| crystal | space group | system | method | result | experiment |
|---|---|---|---|---|---|
| HoAl3 | Pm-3m | - | r2SCAN meta-GGA | mass per unit volume 5.44 g cm⁻³; formation energy with respect to competing phases 7 meV atom⁻¹; Fermi-level density of states 0.27 per eV per atom | density = 5.324 g/cm³ (cubic, X-ray density) |
| cubic ZnRh₂O₄ | Fd-3m, #227 | - | r2SCAN+rVV10 | modulus of elasticity in shear 61 GPa; Young's modulus E 167 GPa | - |
| LaP2 | Cc | - | r2SCAN meta-GGA | modulus of elasticity in shear 43 GPa; Young's modulus E 106 GPa | - |
| wurtzite-derived orthorhombic ZnSnN₂ | Pna2₁, #33 | - | HSE06 hybrid DFT | calculated energy band gap 1.41 eV | - |
| monoclinic KTlSiSe₃ | C2/m, #12 | - | r2SCAN+rVV10, averaged at 300 K | ⟨mh*⟩ 1.13 m_0 | - |
| rhombohedral Sc₃MgRh₄ | R-3m, #166 | (0001)-oriented surface | r2SCAN meta-GGA | γ_surf 1.96 J m⁻² | - |
| rhombohedral NaSr₃RuO₆ | R-3c, #167 | - | r2SCAN meta-GGA | modulus of elasticity in shear 60 GPa; Young's modulus E 152 GPa | - |
| rhombohedral ZrB | R-3m, #166 | - | phonons alone in PBEsol, at 300 K | electron mean free path λ (300 K) 11.6 nm | - |
| CsCl-type LiAg | Pm-3m | (110) surface | r2SCAN meta-GGA | E_vac − EF 3.40 eV | - |
| tetragonal BiSc(PO₄)₂ | I-4m2, #119 | (100)-oriented surface | r2SCAN meta-GGA | ionization energy 7.46 eV | - |
| monoclinic YTa₃N₆ | P2₁/m, #11 | - | r2SCAN meta-GGA | formation energy -1.38 eV atom⁻¹ | - |
| CrSi2-type TaGe₂ | - | - | r2SCAN meta-GGA | average volume per atom 16.0 Å³/atom | volume = 15.79 Å³/atom (diffraction) |
| trigonal ScNi₂In₂ | P-3m1, #164 | - | r2SCAN meta-GGA | frequency of the highest optical mode at q = 0 neglecting LO–TO splitting 237 1/cm; frequency of the lowest-lying optical mode 118 1/cm; ν(Sc) for oscillation in unison with its own images 201.8 1/cm | - |
| Cs2NaBiCl6 | Fm-3m | - | AMSET without the carriers' screening of phonons (r2SCAN's bands fitted to HSE06's, with spin-orbit coupling) | POP share of the total electron scattering rate at 600 K (pure crystal) 97 %; ratio of the maximum n-type power factor along the best axis to the worst-axis power factor at the same carrier concentration (AMSET, 600 K) 1.0; peak n-type thermoelectric power factor S²σ at 600 K along the most favorable axis, from AMSET 0.6 μW/(cm K²); AMSET n-type conductivity at 600 K for n = 10¹⁹ cm⁻³ 1 S/cm; electron mobility at n = 10¹⁹ cm⁻³ and 600 K (AMSET) 0.0 cm2/V·s | - |
| tetragonal CaCdO₂ | P4/mmm, #123 | - | r2SCAN meta-GGA | mass per unit volume 5.73 g cm⁻³; formation energy with respect to competing phases 2 meV atom⁻¹ | - |
| Mg2CdSe3 | Cmc21 | - | HSE06 hybrid DFT | calculated minimum direct band gap 2.98 eV | - |